formula, space group, system, observed, functional, remark, magnetic moment [Bohr magnetons per atom]
CoAg4Cu3, P3m1, "biaxial ε∥ = +1.5%, (10-10) plane", -, DFT-LDA, -, 0.21
CrAu5, C2/m, uniaxial strain ε = -2% along [001], -, GGA-PBEsol, -, 0.00
Ti3VS6Se2, P3m1, -, -, DFT-LDA, -, 0.06
Na3ReH6, Fm-3m, -, -, PBEsol+SOC, -, 0.19
Ni3Fe4, I4/mmm, -, -, GAM, -, 1.91
Sr3FeBi2O9, P-3m1, -, -, GGA-PBEsol, -, 0.23
Ti2IrCo, R-3m, -, -, r²SCAN, -, 0.00
FeCo4Ni3, Pmm2, -, -, BLYP, -, 1.35
FeIr8, I4/mmm, "biaxial ε∥ = +2%, (001) plane", -, HSE, -, 0.16
Cr3Ni5, Cmmm, -, -, revTPSS, doubtful, 0.31
Ruddlesden–Popper Sr3V2O7, I4/mmm, -, -, WC, -, 0.10
V4ZrS10, P-3m1, -, -, rev-vdW-DF2, -, 0.17
FeCoSi, Pnma, -, -, HSE, -, 1.24
Nb3CrC2N2, P3m1, spins antiparallel between neighbouring (10-10) planes, -, HSE, -, 0.00
Rh2Co3, Fmmm, at 10 GPa, -, GGA-PBEsol, -, 1.15
K4NiO4, C2/m, spins antiparallel between neighbouring (001) planes, -, HSE, -, 0.00
CeCoSb2, P4/nmm, -, -, GGA-PBEsol, -, 0.20
Ti2Fe2In, P4/mbm, -, -, PBEsol+SOC, -, 0.53
Mg2Mn2S3Te, Cm, spins parallel, -, LDA+U, -, 1.25
MnCr2Co3, C2/m, at the lattice parameters of MnPt2Co3, -, GGA-PBEsol, doubtful, 0.11
L10 FeNi, P4/mmm, at 8 GPa, "Fe0.5Ni0.5 (alloy, Fm-3m) at ambient pressure: saturation moment per atom 1.65 μB (magnetisation)", GGA-PBEsol, -, 1.52
Pt3Ni4, R3, -, -, r²SCAN, -, 0.64
V2SnO6, P-31m, moments aligned ferromagnetically, -, PBEsol+SOC, -, 0.21
Ti4MoSe8, C2/m, -, -, GGA-PBEsol, -, 0.10